Calculated properties

[r2SCAN+U] Mg3Mn5O4(BO3)4 in #1: incompressibility = 134 GPa
[r2SCAN+U] Cu2TiO4 in #141: incompressibility = 105 GPa
[r2SCAN+U] CaMg30TiO32 in #123: incompressibility = 164 GPa
[GGA-PBEsol] ScMgCuAu in #216: incompressibility = 99 GPa
[r2SCAN+U] WMoO4 in I41md: incompressibility = 230 GPa
[GGA-PBEsol] Y2PtO5 in #12: incompressibility = 147 GPa
[r2SCAN+D4] TiO(SeO3) in #15: incompressibility = 68 GPa
[r²SCAN] CaNd3Sc4Te8 in #186: incompressibility = 62 GPa
[GGA-PBEsol] TaAlSi in Cmcm: incompressibility = 165 GPa
[r²SCAN] Pr8YGa in P4/mmm: incompressibility = 35 GPa
[r2SCAN+rVV10] Ag3Ge5P6 in #217: incompressibility = 77 GPa
[r2SCAN+rVV10] Bi2InO6 in #136: incompressibility = 159 GPa
[r2SCAN+rVV10] Y4N3S in #166: incompressibility = 146 GPa
[r²SCAN] YPtRh2O6 in #65: incompressibility = 217 GPa
[r²SCAN] Gd2MgSiO6 in #14: incompressibility = 183 GPa
[r²SCAN] Hf2B2Bi in #187: incompressibility = 150 GPa
[r2SCAN+rVV10] Na2Mg3F8 in #12: incompressibility = 58 GPa
[r²SCAN] TbPdSn in #62: incompressibility = 101 GPa
[r2SCAN+U] La2NiTiO6 in #2: incompressibility = 163 GPa
[r2SCAN+U] Mg2VO3 in #71: incompressibility = 173 GPa
[r2SCAN+rVV10] ordered ScTe0.8Se0.2 in #139: incompressibility = 63 GPa
[r²SCAN] InZr2TaO8 in #2: incompressibility = 225 GPa
[LDA] AuPo2Te3 in #63: incompressibility = 56 GPa
[r2SCAN+rVV10] Bi2O2ICl2 in #2: incompressibility = 28 GPa
[r²SCAN] B2 cobalt aluminide: incompressibility = 177 GPa; vs measured: bulk modulus = 162 GPa (CsCl type)
[r²SCAN] ZnSeS in P213: incompressibility = 73 GPa
[r2SCAN+U] La2CrO6 in #15: incompressibility = 109 GPa
[r²SCAN] CuMo2O7 in C2: incompressibility = 82 GPa
[GGA-PBEsol] ordered Zr0.75Ti0.25Pt in #1: incompressibility = 183 GPa
[r²SCAN] BaScInWO6 in #216: incompressibility = 160 GPa
[r2SCAN+U] MnTi2O5 in #9: incompressibility = 174 GPa
[r²SCAN] rhombohedral lanthanum aluminate: incompressibility = 201 GPa; vs measured: bulk modulus = 177 GPa (rhombohedral perovskite, XRD)